Computed values

r²SCAN gives CrNb2Mg2O8 in C2/c a magnetization M of 0.00 μB/atom.

In experiments on LaAuSn (P63mc), a = 4.738, c = 7.863 Å (LiGaGe-type hexagonal, single crystal, 296 K, single-crystal XRD). PBEsol gives LaAuSn in P63mc a mass per unit volume of 9.981 g/cm^3, a nearest-neighbor distance averaged over all atoms of 2.920 Å, a cell length a of 4.750 Å, a c-axis length of 7.740 Å and a mean bond length between the La site and its 14 nearest neighbours of 3.440 Å.

PBEsol predicts that AlScYN3 in Cm (uniaxial [010] strain of +3%) has a mean atomic volume of 11.4 Å3/atom.

PET-OMAD-S (machine-learned potential) gives SiHfS4 in Cmmm (remark: without LO-TO splitting) a top zone-centre optical mode of 463 cm-1.

PBE predicts that WNb2TaC2 in P3m1 (P3m1-ordered, unlike-pair fraction 40%) has a mean atomic volume of 13.7 Å3/atom.

PBEsol gives Fe7Co4Ni3 in P4mm a mean atomic volume of 11.0 Å3/atom.

PBEsol predicts that BaF2 in Fm-3m (with the lattice vectors of SrF2) has a softest optical mode frequency at q = 0 (negative if unstable) of 292.0 cm-1.

PBE+D3(BJ) predicts that NbMoS4 in P-6m2 has a mean atomic volume of 17.9 Å3/atom.